Simulation summary

inverse perovskite Sc3AlC by r²SCAN => average volume per atom 18.3 Å3/atom
Ca6As2PI3 (C2/m, monoclinic) by LDA => average volume per atom 28.5 Å3/atom
MgZnSe2 (P3m1), -1.5% biaxial strain in the (0001) plane by revTPSS => average volume per atom 24.1 Å3/atom
Cs2AgBiCl6 double perovskite (Fm-3m) by CHGNet 0.3.0+D3(BJ) (machine-learned potential) => average volume per atom 31.2 Å3/atom; vs lab value: volume = 31.43 Å³/atom (293 K, diffraction)
Zr2Ga (I4/mcm, tetragonal) by r²SCAN => average volume per atom 20.3 Å3/atom; vs lab value: volume = 20.39 Å³/atom (diffraction)
Au (gold) (Im-3m, cubic) by r²SCAN => average volume per atom 17.9 Å3/atom; vs lab value: Au (Fm-3m): volume = 16.96 Å³/atom (diffraction)
TaW2 (P-3m1, trigonal) by r²SCAN => average volume per atom 16.5 Å3/atom
InI (indium monoiodide) (Cmcm, orthorhombic) by GGA-PBEsol => average volume per atom 34.5 Å3/atom; vs lab value: volume = 37.20 Å³/atom (diffraction)
ScInAl2N4 (P4mm, tetragonal) by SevenNet-l3i5+D3(BJ) (machine-learned potential) => average volume per atom 10.3 Å3/atom
La2C (R-3m, rhombohedral) by GGA-PBEsol => average volume per atom 26.6 Å3/atom
V (vanadium metal) (Im-3m, cubic) by LDA => average volume per atom 12.6 Å3/atom; vs lab value: volume = 13.85 Å³/atom (300 K, diffraction)
rock salt lanthanum monosulphide (Fm-3m, cubic), -1.6% biaxial strain parallel to (001) by PET-OMat-S (machine-learned potential) => average volume per atom 24.7 Å3/atom; vs lab value: unstrained LaS (Fm-3m): volume = 24.24 Å³/atom (diffraction)